When wurtzite magnesium selenide [P6_3mc] (sheared by +5.4% between the [0001] and [11-20] axes) is calculated with LDA, the mean electron mass is 0.17 electron masses. We ran r²SCAN+D3(BJ) on AuSbH4 [Cmmm] (at 4.5 GPa) (remark: doubtful: the k-mesh, or the interpolation on it, may be too coarse) and found that its density of states within about 0.2 eV of the Fermi level is 0.179 states/eV per atom. We ran LDA on cesium magnesium fluoride (CsMgF3) [Pm-3m] and found that its shear modulus (Hill average) is 50.96 GPa, its Young's modulus (Hill average) is 128.6 GPa, its elastic constant C11 is 145.9 GPa, its elastic constant C12 is 61.99 GPa and its elastic constant C44 is 58.03 GPa. When Al3PAs2 [P3m1] (+0.5% biaxial strain parallel to (0001)) is calculated with PBE+D3(BJ), the volume is 22.1 Å³ per atom. We ran GGA-PBE on CoHfO3 [R-3] and found that its volume is 11.7 Å³ per atom. We ran GFN1-xTB (tight binding) on a free-standing 2D crystal of ZrPtS2Se2 (uniaxial ε = +1.5% along the shortest lattice translation) and found that its hole mass (harmonic mean over directions) is 1.501 m_e, its energy relative to the unstrained cell is 1.335 meV/atom and its uniaxial stress, positive in tension is 0.760 N/m. When titanium monosilicide (TiSi) [Cmmm] (uniaxial [010] strain of +1%) is calculated with GGA-PBE (remark: without LO-TO splitting), the top optical phonon is 351 cm⁻¹. When C15 HfNi2 is calculated with GGA-PBEsol, the density is 12.33 g/cm³, the mean distance to the nearest neighbour is 2.554 Å, the lattice constant a is 6.831 Å and the mean distance from the Ni site to its 6 nearest neighbours is 2.415 Å. In experiments on it, a = 6.906 Å (diffraction). When BaMoS3 [P6_3/mmc] (+0.8% biaxial strain parallel to (11-20)) is calculated with GGA-PBEsol, the net moment is 0.26 μB per atom. We ran GGA-PBE on AgCo [R-3m] and found that its density of states within about 0.2 eV of the Fermi level is 0.993 states/eV per atom, its mean Fermi velocity is 3.520 10⁵ m/s, its spin polarisation near the Fermi level is -70.53 % and its largest spin moment on one atom is 1.798 μB. We ran GGA-PBEsol on B20 iron monosilicide (+1% biaxial strain parallel to (111)) and found that its lowest optical phonon at the zone centre (negative if imaginary) is 206.7 cm⁻¹. When LiH2N [P-42_1m] is calculated with HSE06@PBE, the calculated band gap is 5.36 eV. We ran GGA-PBE on Cd2Ag3In3 [P-6m2] and found that its density of states within about 0.2 eV of the Fermi level is 0.313 states/eV per atom. We ran GGA-PBEsol on MgZn3O4 [Amm2] (uniaxial [010] strain of -1.2%) (remark: without LO-TO splitting) and found that its top optical phonon is 548 cm⁻¹. We ran GGA-PBEsol on a free-standing 2D crystal of TaNbS2Se2 (uniaxial ε = +1% along the shortest lattice translation) and found that its transverse strain in the plane is -0.169 %. We ran PBE+D3 on CsCl-type LaAg [Pm-3m] and found that its volume is 27.7 Å³ per atom. As measured, it has a volume of 26.58 Å³/atom (diffraction). When PtAu [R-3m] (-1.6% biaxial strain parallel to (0001)) is calculated with PET-OMAD-S (machine-learned potential), the energy relative to the unstrained cell is 8.189 meV/atom and the mean in-plane stress, positive in tension is -5.494 GPa. We ran RPBE on a sheet of V2GeO2 and found that its net moment is 0.68 μB per atom. We ran GGA-PBE on cubic lanthanum aluminate (sheared by +1.12% between the [001] and [110] axes) and found that its lowest optical phonon at the zone centre (negative if imaginary) is 128.3 cm⁻¹. We ran HSE06@PBE on Cd3ZnS4 [Cm] (uniaxial [100] strain of -2.4%) and found that its calculated band gap is 2.23 eV. When Co2Si2O7 [C2/c] is calculated with PBE+U, the net moment is 0.00 μB per atom. When Co5Cu [P-62m] (uniaxial [1-100] strain of +1.2%) is calculated with GGA-PBEsol, the density of states within about 0.2 eV of the Fermi level is 0.736 states/eV per atom, the spin polarisation near the Fermi level is -58.67 %, the largest spin moment on one atom is 1.692 μB and the energy relative to the unstrained cell is 1.111 meV/atom. We ran PBE+D3(BJ) on SnSSe [Cm] (uniaxial [010] strain of +2%) and found that its longest distance from Sn to its first shell of neighbours is 2.730 Å. When In4P3Sb [Cm] is calculated with GGA-PBEsol, the bulk modulus is 59 GPa. When 1T-hafnium disulfide is calculated with r²SCAN+rVV10, the calculated band gap is 1.33 eV. Measurements on it find a band gap of 1.9 eV. When LaRhAs [I4_1md] (+3% [110] uniaxial strain, lateral dimensions fixed) is calculated with GGA-PBEsol, the calculated band gap is 0.00 eV. We ran GGA-PBEsol on TeSe5 [P1] (uniaxial [001] strain of -3%) and found that its energy relative to the unstrained cell is 4.307 meV/atom and its uniaxial stress, positive in tension is -1.663 GPa. When MgZrTa2O8 [Cm] (+3% biaxial strain in (001), no Poisson relaxation) is calculated with GGA-PBE (remark: doubtful), the hole mass (harmonic mean over directions) is 1.401 m_e and the energy relative to the unstrained cell is 22.00 meV/atom. We ran GGA-PBE on CrNbSe4 [Cmmm] and found that its density of states within about 0.2 eV of the Fermi level is 0.507 states/eV per atom and its spin polarisation near the Fermi level is 33.88 %. We ran WC on silver copper sulfide (AgCuS) [Pnma] (uniaxial [010] strain of +1.5%) and found that its hole mass (harmonic mean over directions) is 0.713 m_e. When Cr3MnSi4 [R3] is calculated with GGA-PBEsol (remark: doubtful), the largest spin moment on one atom is 0.585 μB. We ran PET-MAD-S 1.6 (machine-learned potential) on LiCu4PSb2 [P4/mmm] and found that its lowest optical phonon at the zone centre (negative if imaginary) is -101.0 cm⁻¹.